Formula & Symmetry & Case & experimental value & Functional & Remark & Result \\
\hline
hexagonal Ba₂H₃NO₆ & P6̄2m, #189 & +3.6% biaxial strain parallel to (0001), zero out-of-plane strain & unstrained Ba2H3NO6 (P-62m): size of the birefringence 0.08 (at 589.6 nm, retardation in a polarizing microscope) & PBEsol & - & average high-frequency dielectric constant 2.866; long-wavelength refractive index n_∞ averaged over polarisation directions 1.693; double refraction (n_e − n_o) -0.049 \\
cubic KTaO₃ (KTO) & Pm3̄m, #221 & - & electronic permittivity 4.592, refractive index 2.152 (single crystal, refractive index at 1539 nm) & PBEsol & - & average high-frequency dielectric constant 5.532; long-wavelength refractive index n_∞ averaged over polarisation directions 2.352; double refraction (n_e − n_o) 0.000 \\
4H-silicon carbide & P6₃mc, #186 & -1% [0001] uniaxial strain & unstrained SiC (4-layer polytype, P63mc): electronic permittivity 6.78 (along c, fit to measured refractive indices) & PBE & - & average high-frequency dielectric constant 7.062 \\
cubic ordered Al₀.₂₅Ga₀.₇₅N & P4̄3m, #215 & same cell size and shape as Sc₃AlN₄ & - & PBEsol & doubtful & average high-frequency dielectric constant 7.112; long-wavelength refractive index n_∞ averaged over polarisation directions 2.667 \\
Ba2ZrPbO6 & Fm-3m & at 5 GPa & - & PBE & - & average high-frequency dielectric constant 5.172; long-wavelength refractive index n_∞ averaged over polarisation directions 2.274; double refraction (n_e − n_o) 0.000 \\
B2 rubidium iodide & - & same cell size and shape as KI & unstrained RbI (NaCl type, Fm-3m): electronic permittivity 2.6 (infrared reflectivity oscillator fit) & PBEsol & - & average high-frequency dielectric constant 3.555 \\
orthorhombic Zr₃Si₃N₈ & Imm2, #44 & - & - & r2SCAN & - & average high-frequency dielectric constant 7.088 \\
alpha-PbO2-type SnO2 & Pbcn & +2% biaxial strain in the (010) plane & unstrained SnO2 (rutile, P42/mnm): electronic permittivity 3.9; unstrained SnO2 (tetragonal, P42/mnm): refractive index 1.997 (293 K) & PBEsol & doubtful & average high-frequency dielectric constant 5.066; long-wavelength refractive index n_∞ averaged over polarisation directions 2.251 \\
InAlS3 & P63/mmc & -1% uniaxial strain along [11-20] & - & PBEsol & doubtful & average high-frequency dielectric constant 7.641; long-wavelength refractive index n_∞ averaged over polarisation directions 2.764 \\
trigonal ordered Cd₀.₂₅Zn₀.₇₅S₀.₅Se₀.₅ & P3m1, #156 & - & - & PBE & doubtful & average high-frequency dielectric constant 6.837 \\
rhombohedral PtSn₃S₇Se & R3m, #160 & -0.5% [0001] uniaxial strain & - & r2SCAN & doubtful & average high-frequency dielectric constant 7.332; long-wavelength refractive index n_∞ averaged over polarisation directions 2.708 \\
cubic WN₂ (tungsten dinitride) & Fd3̄m, #227 & - & - & PBE & doubtful & average high-frequency dielectric constant 12.08; long-wavelength refractive index n_∞ averaged over polarisation directions 3.476 \\